First-principles data

[rSCAN] NbRu [P4/mmm], at 6 GPa: volume = 15.4 A^3/atom; vs expt.: NbRu (P4/mmm) at ambient pressure: volume 15.88 Å³/atom (diffraction)
[DFT-PBE] ordered PbS0.5Se0.5 [R-3m]: lowest Γ-point phonon frequency excluding acoustic modes (imaginary reported as negative) = 35.04 1/cm
[RPBE] In2Ni3Pd [P-6m2]: volume = 17.2 A^3/atom
[vdW-DF-cx] ordered ReS1.25Te0.75 [Pm]: density of states N(E) averaged over approximately E_F ± 0.4 eV = 0.341 states/eV per atom
[B3PW91] B1 BrK: calculated lowest direct bandgap = 5.946 eV; vs expt.: band gap 7.4 eV
[DFT (LDA)] cubic CsF3Pb: lowest Γ-point phonon frequency excluding acoustic modes (imaginary reported as negative) = -79.50 1/cm
[DFT-PBE] C2SiTi [P3m1]: volume = 11.8 A^3/atom
[MACE-MPA-0 (machine-learned potential)] Al5BP6 [P3m1]: formation energy from the elements = -0.44 eV atom⁻¹
[SCAN] AsBiSe2Te, atomically thin sheet (remark: doubtful): CBM depth below vacuum = 4.96 eV
[PET-OMat-S (machine-learned potential)] ordered Mg0.5Cd0.5PbO2 [P4mm]: volume = 17.8 A^3/atom
[DFT-PBEsol] MnCo3Ni [R3m], at 4 GPa: calculated bandgap energy = 0.00 eV
[DFT-r2SCAN] O2PbSeZr [P4/mmm] (remark: doubtful: it includes the strain energy of another functional's geometry): formation energy from the elements = -2.08 eV atom⁻¹
[DFT-r2SCAN] InO4SrV [I4mm], at 2.5 GPa (remark: doubtful: the cells may be in different spin or electronic states, so their differences needn't come from the stated change): lattice parameter a = 3.782 Å, lattice parameter c = 12.58 Å, density = 5.859 g/cm3, average distance from each atom to its closest neighbor = 2.064 Å, shortest bond length from In to its first coordination sphere = 2.433 Å, longest center-to-vertex distance in the In coordination polyhedron = 2.713 Å
[PET-MAD-S 1.6 (machine-learned potential)] ordered AlAs0.25Sb0.75 [P-4m2]: lowest Γ-point phonon frequency excluding acoustic modes (imaginary reported as negative) = 61.52 1/cm
[DFT-PBEsol] cubic SnTe: polycrystalline longitudinal sound velocity = 3.672 km/s, shear sound speed (polycrystalline) = 2.171 km/s, Debye temperature derived from elastic moduli = 227.7 K; vs expt.: longitudinal speed of sound 3250 m/s (ultrasonic pulse echo), transverse speed of sound 1838 m/s, Debye temperature 139 K (high-temperature constant value)
[GFN1-xTB (tight binding)] GeSi2N4 [Pm], +1.5% biaxial strain in the (001) plane: volume = 12.0 A^3/atom
[DFT-PBE] ordered Ge0.4Si0.6C [P3m1], +3% biaxial strain in the (0001) plane: relative change in the (0001) interplanar spacing = -0.573 %
[DFT-PBE] PdPt3Si4 [Pm]: calculated bandgap energy = 0.00 eV
[DFT-r2SCAN] CeO4V [I4_1/amd], +1.6% biaxial strain in the (100) plane (remark: doubtful): density of states N(E) averaged over approximately E_F ± 0.4 eV = 0.588 states/eV per atom, spin polarization near the Fermi level = 88.77 %
[rigid-ion Morse (force field)] ordered Ge0.5Si0.5O2 [P312] (remark: doubtful): volume = 18.9 A^3/atom
[PBE+U] Sr3RhCrO6 [R-3c]: net magnetic moment μ = 0.00 Bohr magnetons per atom
[PBE0] 2H-S2W: calculated bandgap energy = 2.23 eV; vs expt.: band gap 1.35 eV (indirect, bulk)
[HSE06@PBE] 10H-CSi [P3m1], +3.6% uniaxial strain along [1-100], other dimensions held: calculated bandgap energy = 2.73 eV; vs expt.: unstrained CSi (6H): band gap 3.03 eV (indirect; same value listed for 0 K and room temperature)
[MACE-MPA-0 (machine-learned potential)] CrO4Ta [Cmmm], -3% biaxial strain in the (001) plane, other dimensions held: lowest Γ-point phonon frequency excluding acoustic modes (imaginary reported as negative) = 60.75 1/cm
[PET-OMat-S (machine-learned potential)] Cd2MgSTe2 [Imm2], +2% biaxial strain in the (100) plane: volume = 32.4 A^3/atom
[DFT-r2SCAN] O6PbSrTi2 [P4/mmm]: calculated lowest direct bandgap = 1.954 eV
[MACE-MPA-0 (machine-learned potential)] LaLuO3 [P3m1], -0.8% biaxial strain in the (0001) plane: strain energy = 1.462 meV/atom, mean in-plane stress σ_∥ (positive = tensile) = -2.025 GPa
[DFT (LDA)] C5Nb2Ta2Ti [Cm]: density of states N(E) averaged over approximately E_F ± 0.2 eV = 0.312 states/eV per atom
[DFT-PBEsol] Pt3V [Pm-3m]: bulk modulus K = 276 GPa
[SevenNet-0 (machine-learned potential)] InAlN2 [P3m1]: volume = 13.3 A^3/atom
[DFT-PBE] Ga5Al3N8 [Cm]: shortest bond length from N to its first coordination sphere = 1.900 Å, longest center-to-vertex distance in the N coordination polyhedron = 1.984 Å
[revPBE] L10 IrV: calculated bandgap energy = 0.00 eV